Simulation summary

With r2SCANh, we obtain for InN in R3m a theoretical smallest valence-to-conduction band gap at the same k-point of 0.387 eV. As measured, InN (P63mc) has a band gap of 0.7 eV (photoluminescence).

Calculations on HfSi5N8 in I-4 with DFT (PBEsol) yield a total (electronic + ionic) dielectric constant of 14.3.

Calculations on Cd2SnGeP2Sb2 in C2 with hybrid DFT (HSE06) yield a theoretical smallest valence-to-conduction band gap at the same k-point of 0.399 eV.

Calculations on Ni3AgCu4In4 in P3m1 with r2SCAN-L (remark: doubtful: it includes the strain energy of another functional's geometry) yield a formation enthalpy of 0.06 eV/atom.

Calculations on CsZnAlP2 in C2/m with hybrid DFT (HSE06) yield a theoretical smallest valence-to-conduction band gap at the same k-point of 2.207 eV.

Calculations on InAg2SnBi in C2/m with r2SCAN+SOC (remark: doubtful: it includes the strain energy of another functional's geometry) yield a formation enthalpy of 0.09 eV/atom.

Calculations on Cs2SCl4Br2 in I4/mmm with DFT (PBEsol) yield an orientationally averaged effective hole mass (harmonic average) of 2.066 m_0, an arithmetic mean of the Voigt and Reuss shear moduli of 6.71 GPa, an aggregate Young's modulus Y (VRH) of 16.93 GPa, a C11 of 23.04 GPa and a C12 of 5.91 GPa.

Calculations on CoRu2Ni3Si6 in P4mm with DFT (r2SCAN) yield an atomic volume of 11.9 A^3/atom.

Calculations on HfO2 in Pbcn (ε_[001] = +1.5%, uniaxial) with MS-PBEl yield an atomic volume of 12.3 A^3/atom. In experiments on unstrained HfO2 (P21/c), the volume is 11.53 Å³/atom (diffraction).

With hybrid DFT (HSE06), we obtain for TlI-type SnS ([010] axis strained by +1.6%, remaining dimensions unchanged) a median photon energy hν for optical transitions of 3.334 eV.

With PBEsol+DMFT, we obtain for CaV2O6 in P-31m (with the lattice vectors of SrV2O6) a theoretical band-gap energy of 2.36 eV.

With DFT (LDA), we obtain for HgZnSSe in R3m a formation enthalpy of -0.50 eV/atom.

Calculations on Ca2La3YO8 in Amm2 with WC (remark: doubtful: it includes the strain energy of another functional's geometry) yield a formation enthalpy of -3.18 eV/atom.

With DFT (r2SCAN), we obtain for UNi2Al3 in P6/mmm (remark: not the ground state) a magnetic moment per atom of 0.37 Bohr magnetons per atom.

Calculations on Sb2AsBi in I-42d with SevenNet-0 (machine-learned potential) yield an atomic volume of 27.8 A^3/atom.

Calculations on TaPtSe4 in P-3m1 (P-3m1-ordered, unlike-pair fraction 0%) with r2SCAN+D3(BJ) yield an average DOS within approximately ±0.4 eV of the Fermi level of 0.295 states/eV per atom.

Calculations on Sr2ZnPBi in Cmc21 (pressurized to 2 GPa) with DFT (r2SCAN) yield an atomic volume of 27.9 A^3/atom.

Calculations on Hf3Nb2Se9Te in P3m1 with DFT (r2SCAN) (remark: doubtful: it includes the strain energy of another functional's geometry) yield a formation enthalpy of -1.25 eV/atom.

Calculations on SnGe4Si7 in P3m1 with GFN1-xTB (tight binding) yield a C44 of 30.62 GPa, a ν (Hill average) of 0.299, a hardness (Vickers, empirical estimate) of 5.359 GPa, a longitudinal wave speed c_L in a polycrystal of 5.874 km/s, a polycrystalline shear wave velocity of 3.144 km/s and a Debye temperature Θ_D from the average sound velocity of 365.8 K.

Calculations on Ca2TiO4 in P4122 (ε_[001] = +1%, uniaxial) with DFT (PBEsol) yield a theoretical band-gap energy of 3.21 eV.

Calculations on SrMnIn3 in Pm-3m with SevenNet-l3i5 (machine-learned potential) yield an atomic volume of 27.5 A^3/atom.

With DFT (LDA), we obtain for MgCd2Te3 in Cc (+1% uniaxial strain along [010]) an orientationally averaged effective hole mass (harmonic average) of 0.225 m_0.

With mBEEF, we obtain for InGaSb2 in Cmmm an average DOS within approximately ±0.2 eV of the Fermi level of 0.495 states/eV per atom.

Calculations on Zr3Pt3Ge2Si in P-62m with r2SCAN+rVV10 yield an atomic volume of 16.7 A^3/atom.